Computed values

MACE-MPA-0 (machine-learned potential) predicts that rhombohedral TaNbFe4Ga2 (R-3m, No. 166) has an elastic tensor component C44 of 87.98 GPa.

PBE+D3(BJ) gives rhombohedral MgZnNI (R3m, No. 160) (at 8 GPa) a cell volume per atom of 15.3 A^3/atom.

Stillinger-Weber (force field) predicts that Cd2ZnSeTe2 (P3m1) (+0.8% biaxial strain in the (10-10) plane) has an E_strained − E_unstrained of 0.991 meV atom⁻¹ and an average in-plane stress (σ_xx + σ_yy)/2 (tensile > 0) of 0.665 GPa.

PET-OMAD-S (machine-learned potential) predicts that orthorhombic CuGaSTe (I212121, No. 24) (-2.4% biaxial strain in the (010) plane, other dimensions held) has an E_strained − E_unstrained of 11.66 meV atom⁻¹ and an average in-plane stress (σ_xx + σ_yy)/2 (tensile > 0) of -3.688 GPa.

DFT (PBEsol) gives CsRbTl2BrCl5 (Imm2) an E_form of -1.31 eV per atom.

DFT-LDA predicts that triclinic CsAlSiO4 (P1, No. 1) (remark: doubtful) has a harmonic mean of the directional hole effective masses of 6.364 m_e.

PBE+D3(BJ) gives trigonal VSnTe4 (P-3m1, No. 164) a net spin moment of 0.23 μB/atom.

rev-vdW-DF2 gives W2NbCN2 (Pm) a density of electronic states g(E) within roughly 0.4 eV on either side of the Fermi level of 0.378 states/eV per atom.

DFT (PBEsol) predicts that rhombohedral Li4Fe3CoO8 (R-3m, No. 166) (+1% uniaxial strain along [0001], other dimensions held) (remark: doubtful) has a density of electronic states g(E) within roughly 0.4 eV on either side of the Fermi level of 0.479 states/eV per atom.

revTPSS predicts that tetragonal PbSrTi2O6 (P4/mmm, No. 123) has a cell volume per atom of 12.2 A^3/atom.

r2SCAN+rVV10 predicts that monoclinic Sn3CdO4 (Cm, No. 8) (remark: doubtful: it includes the strain energy of another functional's geometry) has an E_form of -1.26 eV per atom.

DFT (PBE) predicts that trigonal CuMnSe2 (P3m1, No. 156) has a density of electronic states g(E) within roughly 0.2 eV on either side of the Fermi level of 0.544 states/eV per atom, a mean magnitude of the group velocity on the Fermi surface of 3.609 10⁵ m/s, an electron spin polarization in an energy window around E_F of 57.45 % and a max. atomic spin moment m_s of 3.998 μ_B.

PBE+D3(BJ) predicts that rhombohedral Sb2Se2Te (R3m, No. 160) has an a-axis length of 4.108 angstrom, a length of lattice vector c of 28.58 angstrom, a calculated density of 6.309 g cm⁻³, an average nearest-neighbor distance ⟨d_NN⟩ of 2.909 angstrom, a shortest Se–neighbor distance in the first coordination shell of 2.824 angstrom and a maximum first-shell Se–neighbour separation r_max of 3.007 angstrom. Experimentally, it has a = 4.112, c = 29.495 Å (diffraction).

DFT (PBEsol) gives orthorhombic TaW3C2N2 (Pmm2, No. 25) (+2% biaxial strain in the (001) plane) a maximum first-shell N–neighbour separation r_max of 2.242 angstrom and a (001) out-of-plane strain of -1.027 %.

CHGNet 0.3.0 (machine-learned potential) gives tetragonal YBaCuFeO5 (P4mm, No. 99) (+1.2% biaxial strain in the (001) plane) an E_strained − E_unstrained of 3.014 meV atom⁻¹ and an average in-plane stress (σ_xx + σ_yy)/2 (tensile > 0) of 2.928 GPa.

DFT (PBE) predicts that cristobalite-type aluminium orthophosphate (I-4, No. 82) has a G_H of 22.70 GPa, a Hill-averaged Young's modulus of 49.53 GPa, an elastic tensor component C11 of 67.41 GPa, an elastic tensor component C12 of -28.46 GPa and an elastic tensor component C13 of 13.38 GPa. When AlPO4 (berlinite, P3121) is measured, the shear modulus is 33 GPa (single crystal, 298 K, isotropic average).

DFT (PBEsol) predicts that NaInO2 (R-3m) (+0.8% biaxial strain in the (0001) plane) has a cell volume per atom of 12.6 A^3/atom.

GW (G0W0@PBE) gives trigonal CdZn2SSe2 (P3m1, No. 156) a calculated E_g (direct) of 1.948 eV.

DFT (PBEsol) predicts that tetragonal barium triselenide (P-421m, No. 113) has a wavenumber of the lowest-lying optical phonon at the Brillouin zone centre (negative if imaginary) of 59.12 cm-1.

vdW-DF gives HfZrTi2O8 (C222) (+1% biaxial strain in the (100) plane) a calculated bandgap of 2.12 eV.

PET-MAD-S 1.6 (machine-learned potential) predicts that monoclinic Sn2Ge3Si7 (Cm, No. 8) (+1.5% uniaxial strain along [001]) has an E_strained − E_unstrained of 2.369 meV atom⁻¹ and a uniaxial stress σ (positive in tension) of 2.149 GPa.

WC predicts that trigonal InAl2N3 (P3m1, No. 156) has a calculated bandgap of 1.15 eV.

rigid-ion Morse (force field) gives orthorhombic SrCaTi2O6 (Cmcm, No. 63) a cell volume per atom of 11.7 A^3/atom.

DFT-LDA predicts that wurtzite ZnSe (P63mc) has a cell volume per atom of 22.3 A^3/atom. In experiments on ZnSe (P63mc), the volume is 22.39 Å³/atom (diffraction).

DFT (PBE) predicts that hexagonal TiSiC2 (P63mc, No. 186) (remark: doubtful) has a total (electronic + ionic) dielectric constant of 19.3.

PBE+D3(BJ) predicts that trigonal In2SSe2 (P-3m1, No. 164) (-2% biaxial strain in the (0001) plane) has an E_strained − E_unstrained of 6.962 meV atom⁻¹ and an average in-plane stress (σ_xx + σ_yy)/2 (tensile > 0) of -2.314 GPa.

DFT-LDA gives orthorhombic W2MoO9 (Cmmm, No. 65) (remark: doubtful: it includes the strain energy of another functional's geometry) an E_form of -2.35 eV per atom.

DFT (PBEsol) predicts that cubic perovskite GeTiO3 has a cell volume per atom of 11.3 A^3/atom.

DFT-LDA predicts that a sheet of Sb2Ge3O9 has an ionisation energy of 6.62 eV.

revPBE predicts that trigonal CoNiPCl (P3m1, No. 156) has a cell volume per atom of 16.5 A^3/atom.

DFT (PBEsol) gives trigonal AuTlSeTe (P3m1, No. 156) (at 2 GPa) a mean magnitude of the group velocity on the Fermi surface of 2.924 10⁵ m/s.

DFT-LDA gives orthorhombic PdNiSi2 (Pmn21, No. 31) (+2% biaxial strain in the (010) plane) an a-axis length of 3.459 angstrom, a b lattice parameter of 5.238 angstrom, a length of lattice vector c of 5.889 angstrom, a calculated density of 6.889 g cm⁻³, an average nearest-neighbor distance ⟨d_NN⟩ of 2.337 angstrom and a shortest Pd–neighbor distance in the first coordination shell of 2.323 angstrom.